First-principles data

formula & symmetry & theory & average volume per atom [Å³/atom] & measured \\
\hline
Gd2YH4 & R-3m & r2SCAN & 15.7 & - \\
Li$_3$O(N$_3$) & #160 & r²SCANh & 10.4 & - \\
MoBeB2 & R-3m & PBE & 8.5 & - \\
BaH$_2$B$_2$O$_5$ & #8 & PBE & 11.3 & BaH2B2O5 (P2/c): volume = 9.91 Å³/atom (293 K, diffraction) \\
Nb$_4$B$_3$C$_2$ & #63 & PBE & 10.7 & volume = 10.55 Å³/atom (diffraction) \\
LaBiO$_2$Te & #63 & HSE06+D3 & 20.1 & - \\
UPtAs & #194 & r2SCAN & 21.1 & - \\
Fe2Mo2O9 & Immm & r²SCAN+U & 22.7 & - \\
Nd$_2$LuO$_4$I & #123 & PBE & 19.4 & - \\
Ba$_2$FeUO$_6$ & #225 & PBE & 15.0 & volume = 14.61 Å³/atom (diffraction) \\
RhRuBr6 & P-31m & r²SCAN+rVV10 & 26.9 & - \\
CaLa2MgAl2 & C2/m & r2SCAN & 28.0 & - \\
BaNiN & #62 & r²SCAN+rVV10 & 20.0 & - \\
TlHg$_3$O$_2$F$_3$ & #15 & r²SCAN+rVV10 & 16.4 & - \\
KN(NH2) & C2/m & r2SCAN & 16.0 & - \\
Cs$_2$MnSe$_2$ & #72 & PBE & 37.2 & volume = 36.33 Å³/atom (diffraction) \\